When Ba2SO [Pmma] is calculated with Hartree-Fock, the theoretical minimum direct energy gap is 8.337 eV.
We ran GGA-PBEsol on CrNi3S4 [P-43m] and found that its bulk modulus B0 is 66 GPa.
When C8H6O4S2W [P-1] (at 2 GPa) is calculated with HSE06+D3, the theoretical minimum direct energy gap is 2.388 eV and the directional harmonic mean hole mass ⟨1/mh*⟩⁻¹ is 3.087 m₀.
We ran HSE12s on ZrVCu2Ga4 [P4mm] and found that its N(E) within ~0.2 eV of EF is 0.398 states/eV per atom.
When HgSnSeTe [P3m1] is calculated with LDA, the N(E) within ~0.2 eV of EF is 0.256 states/eV per atom.
When MgCdCoAs2O8 [P1] (+1.6% biaxial strain in the (001) plane, other dimensions held) is calculated with GGA-PBEsol, the theoretical E_gap is 0.4 eV.
We ran r²SCAN on Sn2ZnN [P63/mmc] and found that its bulk modulus B0 is 66 GPa.
We ran r²SCAN on HfTiO4 (hafnium titanate) [Pm] and found that its bulk modulus B0 is 228 GPa. In experiments on HfTiO4 (columbite-type (alpha-PbO2), disordered cations, Pbcn), the bulk modulus is 147 GPa (ceramic, 300 K, high-pressure x-ray diffraction).
When TiBr2Cl [Amm2] (biaxially strained by +0.5% in the (100) plane) is calculated with HSE06+D3, the longest Br–X distance (X = first-shell neighbor) is 2.596 angstrom and the εzz (z normal to the (100) plane) is -0.044 %.
We ran vdW-DF-cx on MgCaSTe [Amm2] and found that its theoretical E_gap is 1.3 eV.
We ran GGA-PBEsol on Co3Sn2AgIn2 [R3m] and found that its net magnetization is 0.1 μB per atom.
We ran r²SCAN on Ga3B2As5 [Imm2] and found that its directional harmonic mean hole mass ⟨1/mh*⟩⁻¹ is 0.158 m₀.
We ran r²SCAN+D3(BJ) on TiPt2Se3Te3 [P3m1] and found that its mean atomic volume is 24 A^3/atom.
We ran PBE0 on Ga4Al4P5As3 [Pmm2] (at 4 GPa) and found that its theoretical E_gap is 2.7 eV.
We ran PET-OMat-S (machine-learned potential) on LaMnIn5 [P4/mmm] (-1% biaxial strain in the (100) plane) and found that its mean atomic volume is 25 A^3/atom.
When Au4Ga3Bi3 [P3m1] (-0.5% biaxial strain in the (0001) plane) is calculated with MACE-MPA-0 (machine-learned potential), the strain energy per atom is 0.185 meV per atom and the average in-plane stress (tensile positive) is -0.237 GPa.
When Ni5Ag4 [I4/mmm] is calculated with EAM (force field), the lowest ω_opt(Γ) (< 0 if imaginary) is 58.67 cm⁻¹.
We ran GGA-PBEsol on MgV2O4 [Cmcm] (remark: not the ground state) and found that its density ρ is 4.872 g/cm3, its mean NN distance is 1.983 angstrom, its lattice constant a is 2.793 angstrom, its cell parameter along the b axis is 9.494 angstrom, its lattice parameter c is 9.775 angstrom and its mean distance d_avg of the 6 nearest atoms from the Mg site is 2.130 angstrom. Experimentally, MgV2O4 (spinel, Fd-3m) has a density of 4.246 g/cm³ (X-ray density).
When Sr2CaRuO6 [I4/m] (biaxially strained by -0.8% in the (001) plane) is calculated with MACE-MPA-0 (machine-learned potential), the strain energy per atom is 1.121 meV per atom and the average in-plane stress (tensile positive) is -1.604 GPa.
When VNi [P4/mmm] (+1% strain applied along the [001] axis) is calculated with rSCAN, the theoretical E_gap is 0.0 eV.
When CoNiCu2 [P-6m2] is calculated with SevenNet-l3i5 (machine-learned potential), the arithmetic mean of the Voigt and Reuss shear moduli is 59.95 GPa, the E_Hill is 162.6 GPa, the second-order elastic constant C11 is 282.0 GPa, the second-order elastic constant C12 is 164.2 GPa, the second-order elastic constant C13 is 117.2 GPa and the second-order elastic constant C33 is 334.6 GPa.
When Sc3GaAl2N6 [Cm] (+1.6% strain applied along the [001] axis) is calculated with r²SCAN, the effective mass of electrons is 0.81 m₀.
We ran PET-OMat-S (machine-learned potential) on FeNi9Pd2 [P4/mmm] and found that its lowest ω_opt(Γ) (< 0 if imaginary) is 97.82 cm⁻¹.
When kyanite (Al2SiO5) (biaxially strained by -1.2% in the (100) plane) is calculated with HSE06, the theoretical minimum direct energy gap is 8.029 eV. In experiments on unstrained Al2SiO5 (kyanite, P-1), the band gap is 9.4 eV (300 K, normal-incidence specular reflectance).
When Ga4Al3As7 [C2] (C2 atomic arrangement with 62% mixed pairs) is calculated with SevenNet-0+D3(BJ) (machine-learned potential), the formation energy is -0.4 eV atom⁻¹.
When TeAsI [P3m1] is calculated with PET-MAD-S 1.6+D3(BJ) (machine-learned potential), the bulk modulus B0 is 23 GPa.
When Ni2SSe2 [R-3m] is calculated with PBEsol+DMFT, the largest long-lived d-shell local moment in the paramagnetic state is 0.117 μ_B, the instantaneous d-shell moment (maximum over sites) is 1.043 μ_B and the mass enhancement factor is 1.252.
We ran rev-vdW-DF2+SOC on MnS2 (manganese disulfide) [Fmm2] and found that its net magnetization is 0.3 μB per atom.
We ran GGA-PBEsol on LaAlSiO [P63mc] (at 7.5 GPa) and found that its directional harmonic mean hole mass ⟨1/mh*⟩⁻¹ is 0.859 m₀.
When Zr2NbReS8 [Imm2] is calculated with r²SCAN+D3(BJ), the mean atomic volume is 20 A^3/atom.
We ran HSE06+D3(BJ) on As2SSe2 [C2/m] (at 2 GPa) (remark: doubtful) and found that its strong optical absorption onset E_onset at 10 μm⁻¹ is 1.490 eV and its optical constant k at λ = 589 nm is 1.659.
When Mo4CoRh [F-43m] (in the unit cell of Cr4CoRh) is calculated with r²SCAN, the bulk modulus B0 is 640 GPa.